DFT results

Formula & Symmetry & Case & observed & Functional & Remark & Result \\
\hline
SnScSbTe4 & - & sheet & - & GGA-PBE & - & ionization potential (IP) 5.04 eV \\
2H-tin disulfide & - & sheet, 2-layer slab & - & DFT-LDA & - & hole conductivity effective mass (directional harmonic mean) 0.412 m0 \\
tetragonal Al3As2P & I-4m2, no. 119 & Be-on-Al substitution (next to 4 As), 1 of 15 replaced & - & MACE-MPA-0+D3(BJ) (machine-learned potential) & - & substitution energy E_sub 1.01 eV \\
trigonal S2Se3TeZn6 & P3m1, no. 156 & Sb-on-Se substitution (site 1 of 3), 1 of 9 replaced & - & GGA-PBEsol & - & calculated energy of the lowest unoccupied state relative to the highest occupied state 0.000 eV \\
trigonal C2SiW & P3m1, no. 156 & neutral vacancy on the Si sublattice (site 1 of 2), 32 atoms per supercell, pure elements as reference & - & rSCAN & doubtful: it includes the strain energy of another functional's geometry & ΔEf 5.88 eV \\
(1 0 0)-oriented monoclinic gallium oxide surface & - & d_slab = 6.1 Å & - & r²SCAN & - & ionization potential (IP) 7.42 eV \\
ScInN2 & C2/m & (010) surface, 8.2 Å film & - & vdW-DF2 & - & workfunction 4.38 eV \\
InAs (indium arsenide) & - & (110) film, roughly 9 Å in thickness, outermost As sites occupied by N & - & HSE03 & doubtful: the gap is so narrow that the bands may be crossed or inverted & calculated band gap Eg 0.10 eV \\
β-Ge3N4 & P63/m & - & Ge3N4 (phase not stated): formation enthalpy = -15.7 kcal/mol (298 K) & r²SCAN & - & E_f -0.16 eV per atom \\
orthorhombic AlCuRu & Fmmm, no. 69 & neutral vacancy on the Cu sublattice, periodic cell with 24 atoms & - & GGA-PBE & - & average nearest-neighbor outward relaxation at the defect site -0.083 Å; largest atomic shift in the host crystal 0.156 Å \\
FeCoNi2 & Pmm2 & (110) surface, 8.1 Å film & - & r²SCAN & - & workfunction 4.96 eV \\
NbSe6Y & - & sheet & - & GGA-PBEsol & doubtful & workfunction 5.51 eV \\
trigonal N3Ti2Zr & P-3m1, no. 164 & neutral Zr-on-Ti antisite, 24 atoms per supercell, pure elements as reference & - & PET-MAD-S 1.6 (machine-learned potential) & - & ΔEf 0.28 eV \\
rhombohedral AlGaO3 & R3m, no. 160 & - & AlGaO3 (alloy, R-3c): band gap = 6.45 eV (film, XPS energy-loss onset) & PBE0@PBE & - & calculated smallest direct gap 4.340 eV \\
D03 LaMg3 & - & - & formation enthalpy = -51.7 kJ/mol (DO3) & r²SCAN & doubtful: it includes the strain energy of another functional's geometry & E_f -0.15 eV per atom \\
triclinic ordered Sb2S1.5Te1.5 & P1, no. 1 & Br-on-Te substitution (site 3 of 3), 1 of 9 replaced & - & PBE+D3(BJ) & - & calculated energy of the lowest unoccupied state relative to the highest occupied state 0.000 eV \\
trigonal MoNbS8W2 & P3m1, no. 156 & - & - & DFT-LDA & doubtful & density of states within about 0.4 eV of the Fermi energy 0.188 states/eV per atom \\
(0 1 0)-oriented orthorhombic ordered Hf0.5Zr0.5O2 surface & Pmmn, no. 59 & d_slab = 5.4 Å & - & HSE06@PBE & - & calculated band gap Eg 4.39 eV \\
orthorhombic Na2PbO2 (sodium plumbite) & P2_12_12_1, no. 19 & (0 1 0) face, d_slab = 10.1 Å & - & GGA-PBEsol & - & γ_surf 0.73 J/m² \\
trigonal InN3ScY & P3m1, no. 156 & Sr-on-Sc substitution, 1 of 4 replaced & - & r²SCAN & - & a-axis lattice constant 3.389 Å; c 8.099 Å; average distance from the impurity site to the 6 nearest atoms 2.477 Å; change in cell volume per atom 4.001 % \\
Bi3SbTe3Se3 & - & sheet & - & SevenNet-l3i5 (machine-learned potential) & - & E_f -0.28 eV per atom \\
orthorhombic Ga2InP3 & Cmc2_1, no. 36 & - & - & GGA-PBE & - & ρ 4.263 g/cc; nearest-neighbor distance averaged over all atoms 2.415 Å; a-axis lattice constant 11.96 Å; unit-cell parameter b 6.907 Å; c 6.550 Å; average distance between Ga and its 4 nearest neighbours 2.389 Å \\
Al3GaIn2Se3Te3 & - & sheet & - & rSCAN & doubtful: it includes the strain energy of another functional's geometry & E_f -0.62 eV per atom \\
orthorhombic IrO4Ti & Cmmm, no. 65 & - & - & DFT-LDA & - & density of states within about 0.2 eV of the Fermi energy 0.356 states/eV per atom \\